{"formula": "C12H4I4O2S4", "sg": "P-1", "xc": "r²SCAN+rVV10+SOC", "calculated band gap [eV]": 0.00}
{"formula": "COS", "sg": "R3m", "case": "under 1.5 GPa pressure", "xc": "r²SCAN-L", "calculated band gap [eV]": 4.71}
{"formula": "HgN2", "sg": "C2/m", "case": "under 0.5 GPa pressure", "xc": "hybrid DFT (HSE06)", "calculated band gap [eV]": 0.41}
{"formula": "Hf2Ni3CuAl2", "sg": "P3m1", "case": "at 9 GPa", "xc": "rSCAN", "calculated band gap [eV]": 0.00}
{"formula": "NiCuO2", "sg": "R-3m", "measured": "NiCuO2 (phase not stated): band gap 2.4 eV (sol-gel film, grain size 115 nm)", "xc": "DFT (r2SCAN)", "calculated band gap [eV]": 0.00}
{"formula": "FeZr6Sb2", "sg": "P-62m", "xc": "AM05", "calculated band gap [eV]": 0.00}
{"formula": "Cu5Si", "sg": "P-62m", "xc": "hybrid DFT (HSE06)", "calculated band gap [eV]": 0.00}
{"formula": "Hf2GaRbO6", "sg": "P4/mmm", "case": "biaxially strained by +4.5% in the (110) plane, cell otherwise fixed", "xc": "DFT (LDA)", "calculated band gap [eV]": 1.23}
{"formula": "ordered CdSe0.8Te0.2", "sg": "I4/mmm", "case": "using the Sn5Se4Te cell parameters", "measured": "CdSe0.8Te0.2 (alloy, P63mc): band gap 1.56 eV (film, optical absorption)", "xc": "DFT (PBEsol)", "calculated band gap [eV]": 0.00}
{"formula": "SnZnAl2N4", "sg": "Pm", "xc": "DFT (PBEsol)", "calculated band gap [eV]": 0.78}
{"formula": "Te3MoO12", "sg": "Pmmm", "xc": "rSCAN", "calculated band gap [eV]": 0.00}
{"formula": "Cu3SrGe4O12", "sg": "Im-3", "xc": "revTPSS", "calculated band gap [eV]": 1.28}
{"formula": "Ga4AlLi3La2", "sg": "P-4m2", "xc": "SCAN", "calculated band gap [eV]": 0.00}
{"formula": "CsAsS3", "sg": "Immm", "xc": "hybrid DFT (HSE06)", "calculated band gap [eV]": 2.70}
{"formula": "TiSnPb2O6", "sg": "Fm-3m", "case": "+2.25% (001) biaxial strain", "xc": "hybrid DFT (HSE06)", "calculated band gap [eV]": 3.37}
{"formula": "TaAu3", "sg": "Pm-3m", "xc": "WC", "calculated band gap [eV]": 0.00}
{"formula": "MnNaAsO4", "sg": "I-4", "case": "parallel spins", "xc": "DD-RSH-CAM", "calculated band gap [eV]": 5.98}
{"formula": "CuFeAg2As2O8", "sg": "P-4", "xc": "PBEsol+SOC", "calculated band gap [eV]": 0.00}
{"formula": "Ni3Fe4Co", "sg": "C2", "xc": "hybrid DFT (HSE06)", "calculated band gap [eV]": 0.00}
{"formula": "2H-NiBaO3", "case": "biaxially strained by +2% in the (11-20) plane, cell otherwise fixed", "xc": "DFT (PBEsol)", "calculated band gap [eV]": 0.99}
{"formula": "zircon-type YbAsO4", "case": "ε = +3% along [001], all other strain components zero", "xc": "hybrid DFT (HSE06)", "remark": "4f levels left out", "calculated band gap [eV]": 5.71}
{"formula": "LiB3S5", "sg": "P1", "xc": "hybrid DFT (HSE06)", "calculated band gap [eV]": 3.37}
{"formula": "Ga3In3NP4As", "sg": "P1", "case": "-0.75% (010) biaxial strain", "xc": "r²SCAN0", "calculated band gap [eV]": 1.94}
{"formula": "Y3SiC", "sg": "Pm-3m", "xc": "DFT (PBEsol)", "calculated band gap [eV]": 0.00}
{"formula": "WNa2F6", "sg": "Immm", "case": "using the Na2UF6 cell parameters", "xc": "LDA+U", "calculated band gap [eV]": 0.00}
{"formula": "ZrIrCo", "sg": "Imma", "case": "-1.5% biaxial strain in the (010) plane, other dimensions held", "xc": "DFT (r2SCAN)", "calculated band gap [eV]": 0.00}
{"formula": "AgNiCo3Nb", "sg": "R3m", "xc": "DFT (PBEsol)", "calculated band gap [eV]": 0.00}
{"formula": "PbCd2ZnSe4", "sg": "Cm", "case": "+1.6% biaxial strain in the (010) plane, other dimensions held", "xc": "hybrid DFT (HSE06)", "calculated band gap [eV]": 0.96}
{"formula": "GaNi9Sc2", "sg": "P4/mmm", "case": "-2.4% (001) biaxial strain", "xc": "HSEsol", "calculated band gap [eV]": 0.00}
{"formula": "TaMoTiC3", "sg": "P3m1", "case": "-2% uniaxial strain parallel to [0001]", "xc": "HSEsol", "calculated band gap [eV]": 0.00}
{"formula": "InPt2U", "sg": "I4/mmm", "case": "+2% (001) biaxial strain", "xc": "hybrid DFT (HSE06)", "calculated band gap [eV]": 0.00}
{"formula": "ordered CsHgBrI1.5Cl0.5", "sg": "Pm", "case": "-1.6% uniaxial strain parallel to [001]", "xc": "hybrid DFT (HSE06)", "remark": "doubtful: it relaxed to a cell whose proportions differ from the given one's by over 8%", "calculated band gap [eV]": 3.39}